DFT results

At the PBE level, YCuF2Cl2 in No. 99 shows a CBM effective mass of 0.43 m₀.

According to GW (G0W0@PBE), ZnCdSeTe in No. 156 has a calculated bandgap energy of 1.5 eV.

At the PBE level, rock-salt HgS in No. 225 shows a mean density of states in a window of roughly ±0.2 eV centred on EF of 0.470 states/eV per atom and a mean carrier speed at the Fermi energy of 5.187 10⁵ m/s.

According to PBEsol, ZnAg2Sn in No. 225 has an average volume per atom of 18 Å^3/atom.

According to GW (G0W0@PBE), ScAlO3 in R-3 has a calculated direct band gap of 7.281 eV.

Experiment gives AlP (F-43m) a bulk modulus of 95 GPa. At the PBEsol level, AlP in No. 205 shows a B0 of 86 GPa.

According to WC, rock-salt BaSe in No. 225 has a Poisson's ratio νH in the Hill approximation of 0.259, a polycrystalline longitudinal sound velocity of 3.744 km/s, an isotropic aggregate VS of 2.135 km/s and a Debye temperature (elastic) of 215.1 K.

At the PET-OMAD-S (machine-learned potential) level, Ba3SrZr2Nb2O12 in No. 107 ([001] axis strained uniaxially by +0.5%) shows a strain energy Es of 0.305 meV per atom and a uniaxial stress (+ tensile, − compressive) of 1.400 GPa.

According to rVV10, WTaTe4 in No. 164 (remark: without LO-TO splitting) has a highest Γ-point phonon frequency of 222 cm⁻¹.

At the rev-vdW-DF2 level, W2Mo2SeSTe6 in No. 6 shows an average volume per atom of 24 Å^3/atom.

At the AM05 level, epsilon-Co3N shows a mean density of states in a window of roughly ±0.2 eV centred on EF of 1.250 states/eV per atom, a spin polarization near the Fermi level of -52.84 % and a largest atomic spin magnetic moment of 0.976 μ_B.

At the GW (G0W0@PBEsol) level, Cu2InGaO4 in No. 10 shows a calculated bandgap energy of 1.7 eV.

At the PET-OMAD-S (machine-learned potential) level, Pb2ScTaS6 in No. 53 shows a formation energy of -1.0 eV/atom.

Measurements on NiTi (Pm-3m) find a formation enthalpy of -0.3223 eV/atom (solution calorimetry in liquid Al). According to LDA, NiTi in No. 166 has a formation energy of -0.1 eV/atom.

According to SCAN, cubic perovskite RbPbBr3 (at 6 GPa) has a harmonic mean of the directional hole effective masses of 0.073 m₀.

At the LDA level, CrO3 in No. 40 ([001] axis strained uniaxially by +1.5%) shows a strain energy Es of 0.106 meV per atom and a uniaxial stress (+ tensile, − compressive) of 0.226 GPa.

At the PET-OMAD-S (machine-learned potential) level, Ti2TaRu3 in No. 65 (applied [001]–[100] shear of +0.75%) shows a strain energy Es of 0.256 meV per atom and a shear stress of 0.709 GPa.

According to rev-vdW-DF2, ordered TiS1.5Se0.5 in No. 156 has an average volume per atom of 20 Å^3/atom.

According to PBE, wurtzite CdS in No. 186 (under biaxial strain of -0.8% in the (0001) plane) has a lowest q = 0 optical phonon frequency ν_opt (minus sign if imaginary) of 44.75 cm⁻¹.

At the PBE0@PBE level, a sheet of ZrSe2 (uniaxial strain of -2.4% parallel to the shortest primitive vector) shows a valence band maximum below the vacuum level of 6.1 eV.

At the PBE+D3(BJ) level, α-Sn in Fd-3m (+0.8% uniaxial strain along [001]) shows a mean density of states in a window of roughly ±0.2 eV centred on EF of 0.065 states/eV per atom, a strain energy Es of 0.288 meV per atom and a uniaxial stress (+ tensile, − compressive) of 0.309 GPa.

According to PBEsol, Ta2NbMoCo8 in No. 156 (remark: doubtful: it includes the strain energy of another functional's geometry) has a formation energy of -0.2 eV/atom.

At the r²SCAN0 level, CaMg2Bi2 in No. 164 (+1% strain along [1-100], no Poisson relaxation) shows a calculated bandgap energy of 1.9 eV.

According to PBE, Hf3VCN3 in No. 107 (remark: doubtful) has a mean density of states in a window of roughly ±0.2 eV centred on EF of 0.450 states/eV per atom.

According to MACE-MPA-0 (machine-learned potential), hcp Co in No. 194 ([0001] axis strained uniaxially by -1%) has a strain energy Es of 1.210 meV per atom and a uniaxial stress (+ tensile, − compressive) of -3.587 GPa.

According to PBEsol, CsKGe2Cl6 in No. 123 has a formation energy of -1.4 eV/atom.

At the HSE06 level, K4InTaCl12 in No. 166 shows a calculated bandgap energy of 2.8 eV.

At the PBEsol level, Ba2HfZrO6 in No. 123 shows a CBM effective mass of 0.49 m₀.

At the PBEsol level, Sc2InAlN4 in R-3m (-1% uniaxial strain along [0001]) (remark: without LO-TO splitting) shows a highest Γ-point phonon frequency of 676 cm⁻¹.

At the SevenNet-0+D3(BJ) (machine-learned potential) level, LaSi2TaO8 in I-4m2 (at 7.5 GPa) (remark: without LO-TO splitting) shows a highest Γ-point phonon frequency of 1076 cm⁻¹.

At the r2SCAN level, TiWO5 in No. 31 shows an average volume per atom of 13 Å^3/atom.

At the GFN1-xTB (tight binding) level, ordered Ga1.5Al0.5O3 in No. 8 (applied [100]–[010] shear of +4.5%) shows a strain energy Es of 5.412 meV per atom and a shear stress of 3.482 GPa.